Ra2TeF2 in I4/mmm, #139 | PBEsol | calculated minimum direct band gap: 2.475 eV
AsP in P21/m, #11, 2D sheet, 1 layer | r2SCAN+D4 | calculated minimum direct band gap: 1.940 eV; vs measured: bulk AsP (alloy, Cmce): band gap 0.23 eV (FTIR absorption)
CuCsBr3 in I4/mmm, #139, (100) surface plane, 3.7 Å film | HSE06 | calculated minimum direct band gap: 0.713 eV
HfSe2 in R-3m, #166, 2D sheet, 4 layers | SCAN+rVV10 | calculated minimum direct band gap: 1.711 eV; vs measured: bulk HfSe2 (1T, P-3m1): smallest direct gap 2.02 eV (reflectivity)
CaLa2ZrO6 in R-3 | HSE06 | calculated minimum direct band gap: 5.941 eV
K2S3 in Cmc21, #36 | HSE06 | calculated minimum direct band gap: 2.557 eV
TiSiC2 in P-4m2, (100) surface, 11.1 Å film | HSE12s | calculated minimum direct band gap: 1.143 eV
Li2TlAsI6, (11-20) film, about 11 Å thick (on the ordered crystal's own axes), with Br for the outermost I | r2SCAN (remark: doubtful: a label or description may not fit the structure that was computed) | calculated minimum direct band gap: 1.941 eV
ordered Ga0.4Al0.6P0.2As0.8 in R3m, #160, (11-20) surface plane, 6.0 Å film | HISS | calculated minimum direct band gap: 1.289 eV
HfS2 in Fd-3m | r2SCAN+D3(BJ) | calculated minimum direct band gap: 0.862 eV
Mg2Cd2STe3 in Cm, (010) surface, 6.7 Å film | HSE06 | calculated minimum direct band gap: 2.772 eV
RuSr2H6 in Fm-3m, #225, (110) surface plane, 8.0 Å film | HSE06 | calculated minimum direct band gap: 2.848 eV
ordered GeSe0.5Te0.5 in R3m, #160, (11-20) surface plane, 4.1 Å film | vdW-DF3-opt2 | calculated minimum direct band gap: 1.040 eV
AcSbOSe2 in P4/nmm, #129, 2D sheet, 1 layer | HSE06+D3(BJ) | calculated minimum direct band gap: 0.398 eV
MgBe2Te3 in Cc, (010) surface, 18.9 Å film | HISS | calculated minimum direct band gap: 3.151 eV
ordered Cd0.5Hg0.5Se in Cm, #8, (010) surface plane, 6.5 Å film | PBEsol | calculated minimum direct band gap: 1.041 eV
AlCoLa2O6 in R-3, #148, (11-20) surface plane, 10.7 Å film | r2SCAN | calculated minimum direct band gap: 1.188 eV
WCaRa2O6 in Fm-3m, #225 | MS0 | calculated minimum direct band gap: 3.177 eV
ordered Cs0.75Na0.25Te in Immm, #71 | HSE06 | calculated minimum direct band gap: 1.463 eV
HgNaPS4 in I-4, #82, (100) surface plane, 9.5 Å film | HSE06 (remark: doubtful: the cells may differ in a second way, such as a distortion that only some of them made, so their differences needn't come from the stated change) | calculated minimum direct band gap: 3.552 eV
HgZn2S2Te in Imm2, (100) surface, 6.0 Å film | HSE06 | calculated minimum direct band gap: 2.481 eV
ordered PbSe0.5Te0.5 in C2/m, #12, (010) surface plane, 17.8 Å film | PBEsol | calculated minimum direct band gap: 0.643 eV; vs measured: bulk PbSe0.5Te0.5 (alloy, Fm-3m): band gap 0.3 eV (300 K, optical gap)
BeCs4P2 in R-3m, #166, (11-20) surface plane, 6.0 Å film | HSE06 | calculated minimum direct band gap: 0.923 eV
LaHCl2 in R3m, #160, 2D sheet, 2 layers | HSE06+D3 | calculated minimum direct band gap: 5.911 eV